Within DFT-r2SCAN, BiRbSeTe [R3m] is found to have a volume of 36 Å³ per atom.

NbVRh4Sn2 [Cmmm] was studied in RPA@PBEsol (remark: not the ground state; doubtful: it includes the strain energy of another functional's geometry), where its formation energy equals -0.5 eV per atom.

Within DFT-r2SCAN, ordered Cd₀.₅Zn₀.₅SnSb₂ [I4̄] (under 4.5 GPa pressure) (remark: without LO-TO splitting) is found to have a highest zone-center phonon frequency of 216 cm⁻¹.

Na₆OTe₂ [P3̄m1] was studied in DD-RSH-CAM, where its theoretical smallest direct gap equals 3.175 eV.

Mg3HgS4 [P-43m] (+3% biaxial strain in the (110) plane) was studied in PBEsol+D4 (remark: without LO-TO splitting), where its highest zone-center phonon frequency equals 336 cm⁻¹.

Within DFT (LDA), ordered AlAs₀.₂Sb₀.₈ [R3m] is found to have a formation energy of -0.2 eV per atom.

Rh₂Ti [Cmmm] was studied in DFT-PBEsol, where its volume equals 14 Å³ per atom.

Measurements on unstrained InN (P63mc) find a volume of 15.39 Å³/atom (diffraction). indium(III) nitride [F4̄3m] (under biaxial strain of +0.8% in the (001) plane) was studied in DFT-HSE06, where its volume equals 16 Å³ per atom.

Within r²SCAN+D3(BJ), La2IBr5 [Cm] is found to have a mean electron effective mass of 1.77 electron masses.

Al₆AsP₅ [P4̄m2] (+1.6% uniaxial deformation along [001]) was studied in DFT-PBEsol, where its lowest optical phonon at the zone centre (negative if imaginary) equals 75.86 cm⁻¹, its mean lattice thermal conductivity at 300 K equals 42.12 W/(m K), its lattice thermal conductivity across the c axis at 300 K equals 48.00 W/(m K), its lattice thermal conductivity along the c axis at 300 K equals 30.36 W/(m K) and its mean lattice thermal conductivity at 300 K with a single isotope of each element equals 42.12 W/(m K).

Within WC, Ti4In2CO [P-3m1] is found to have a density of states within about 0.2 eV of the Fermi level of 0.567 states/eV per atom.

NbW₃ [P4/mmm] was studied in DFT (LDA), where its bulk modulus equals 299 GPa.

N₃Ta₂V [Cm] was studied in DFT-r2SCAN, where its density of states within about 0.2 eV of the Fermi level equals 0.060 states/eV per atom.

In the lab, Li2ZrO3 (C2/c) shows a smallest direct gap of 5.5 eV (powder, UV-vis diffuse reflectance). Within WC, lithium metazirconate [Cmmm] is found to have a theoretical smallest direct gap of 4.130 eV.

Within DFT-PBEsol, B2 TiRu [Pm-3m] is found to have a density of states within about 0.2 eV of the Fermi level of 0.252 states/eV per atom and a mean Fermi velocity of 7.348 10⁵ m/s.

vanadium diphosphide [C2/m] (+1.6% uniaxial deformation along [001]) was studied in PET-MAD-S 1.6 (machine-learned potential), where its volume equals 14 Å³ per atom.

Ca₄F₄OS [C2/m] was studied in DFT-PBEsol (remark: doubtful), where its hole mass (harmonic mean over directions) equals 1.218 m_e.

Within DFT-PBEsol, FeLa₃O [Pm3̄m] is found to have a lattice constant a of 4.917 Å, a density of 6.823 g/cm³, a mean distance to the nearest neighbour of 2.662 Å and a mean distance from Fe to its 12 nearest neighbours of 3.477 Å.

Ag₂GeSe₄Zn [I4̄] was studied in MS0, where its volume equals 25 Å³ per atom.

Within DFT-r2SCAN, ordered Sc₀.₆In₀.₂Al₀.₂N [Imm2] is found to have a hole mass (harmonic mean over directions) of 0.479 m_e.

LiHS [Ama2] was studied in DFT (LDA), where its static dielectric constant equals 6.

ordered SrSi₀.₅Ge₀.₅O₃ [P2₁] was studied in MACE-MPA-0 (machine-learned potential), where its bulk modulus equals 44 GPa.

Within r²SCAN+D3(BJ)-ATM, InO₄Rb₂Tl [P2/m] (under biaxial strain of +1% in the (010) plane) is found to have an energy relative to the unstrained cell of 1.592 meV/atom and a mean in-plane stress, positive in tension of 1.573 GPa.

CrN₃Sc₂ [I4/mmm] was studied in DFT-r2SCAN (remark: not the ground state), where its net magnetic moment equals 0.5 μB per atom.

BeMg₄S₃Te₂ [R3m] was studied in SevenNet-l3i5 (machine-learned potential), where its volume equals 25 Å³ per atom.

Within DFT-r2SCAN, rammelsbergite (nickel diarsenide) [Pnnm] is found to have a bulk modulus of 124 GPa.

Within DFT-r2SCAN, Al₂LaScSi₂ [P3̄m1] is found to have a resistivity at 300 K of 28 μΩ cm.

In the lab, MgO (Fm-3m) shows a band gap of 7.7 eV (direct, optical). Within evGW0@PBEsol, MgO [P63/m] is found to have a theoretical band gap of 5.8 eV.

Hf₅Pd₃ [P4/mmm] was studied in SevenNet-0 (machine-learned potential), where its volume equals 19 Å³ per atom.

Within DFT-PBEsol, 2H-silicon carbide [P6₃mc] (-1.2% uniaxial deformation along [11̄00]) is found to have an energy relative to the unstrained cell of 2.322 meV/atom and a uniaxial stress, positive in tension of -5.782 GPa.

In the lab, Mg0.5Zn0.5O (alloy, P63mc) shows a band gap of 4.5 eV (film). ordered Mg₀.₅Zn₀.₅O [P4̄m2] (under biaxial strain of -4.5% in the (001) plane, other dimensions fixed) was studied in WC, where its theoretical band gap equals 1.8 eV.

Within DFT-PBEsol, ordered Mg₀.₂Zn₀.₈Se₀.₂Te₀.₈ [R3m] is found to have a volume of 28 Å³ per atom.